Computed values

formula, symmetry, system, functional, result, lab value
ordered Sr₀.₅Ca₀.₅O₂, #5, -, DFT-HSE06, theoretical smallest valence-to-conduction band separation at the same k-point 5.63 eV; theoretical E_g^SOC 5.10 eV, -
InBrCl₂, #70, -, G₀W₀@r2SCAN, theoretical E_g^QP (G₀W₀) 5.22 eV, -
Na₂Bi₂HfTi₂O₁₀, #14, -, r2SCAN+rVV10, minimum splitting between the top two valence bands near the VBM 0.00 eV; m_h* along the lightest direction 3.16 m_e; energy separation between the VBM and the opposite-spin valence band edge 0.00 eV; vertical energy spacing from the valence band edge to the next band below 0.13 eV, -
Rb₇SrCe₃GdS₁₂, #3, -, r2SCAN+rVV10, bulk modulus K 39 GPa, -
YPd₂Sn, #225, -, DFT-r2SCAN, cell volume per atom 19.2 A^3/atom, volume 18.81 Å³/atom (diffraction)
Nb₅Tl₂Te₂, #129, -, DFT-PBEsol, magnetic moment per atom 0.00 μB/atom, -
Zr₄N₅H, #79, -, DFT-r2SCAN, bulk modulus K 212 GPa, -
V₃Ni₁₀Zn, #12, -, DFT-r2SCAN, formation enthalpy -0.20 eV per atom, -
Bi₄Rh₆O₁₉, #1, -, DFT-r2SCAN, formation enthalpy -0.96 eV per atom, -
K5Cu10Mg2Sb4Se2F7, I4/mmm, -, DFT-r2SCAN, ρ 5.58 g cm⁻³; energy above the lowest-energy combination of other phases 96 meV atom⁻¹; atomisation energy per atom 3.74 eV per atom; DOS at E_F 0.13 per eV per atom, -
TlHo₂(AsO₄)₃, #70, -, r2SCAN+rVV10, effective mass of electrons 0.55 m_e, -
HgVO3, P-1, -, r2SCAN+rVV10, cell volume per atom 14.0 A^3/atom, -
Rb₄InHfZr₂SbO₁₂, #156, -, DFT-r2SCAN, cell volume per atom 14.4 A^3/atom, -
Sr4Ca2CuNi4O15, C2, -, DFT-HSE06, theoretical band gap 0.13 eV, -
GdY₂Sc₃O₆(O₂)₃, #8, -, PBE0, ρ 5.18 g cm⁻³; energy above the lowest-energy combination of other phases 106 meV atom⁻¹, -
Si₉C₉F, #164, -, r2SCAN+rVV10, magnetic moment per atom 0.00 μB/atom, -
TbNiSiH₂, #194, "(101̄2) slab, different cut, spin-unpolarized", DFT-r2SCAN, work function φ 3.81 eV, -
KB₄CN₃, #187, -, DFT-r2SCAN, formation enthalpy -0.99 eV per atom, -
SrAgAsO₄, #63, -, r2SCANh, theoretical smallest valence-to-conduction band separation at the same k-point 3.77 eV; theoretical E_g^SOC 2.83 eV; ρ 5.25 g cm⁻³; energy above the lowest-energy combination of other phases 32 meV atom⁻¹, -
Ir4Si, Cmmm, -, DFT-r2SCAN, magnetic moment per atom 0.00 μB/atom, -
InSb₃S₆, #36, -, "G₀W₀@r2SCAN, before the exciton", "theoretical E_g (G0W0, no excitonic correction) 2.15 eV", -
CoSi4, P-3m1, -, DFT-r2SCAN, magnetic moment per atom 0.00 μB/atom, -
KTa30W4Sb4, P4/mmm, -, r2SCAN+rVV10, formation enthalpy -0.07 eV per atom, -
ZnO (zinc(II) oxide), -, -, DD-r2SCANH with spin-orbit coupling, minimum direct energy gap less the fundamental gap with the dielectric-dependent hybrid DD-r²SCANH 0.00 eV, -